revPBE predicts that trigonal barium silicide (-3% (0001) biaxial strain) has a cell volume per atom of 25.3 Å³ per atom. Measurements on unstrained BaSi2 (P-3m1) find a volume of 25.20 Å³/atom (diffraction).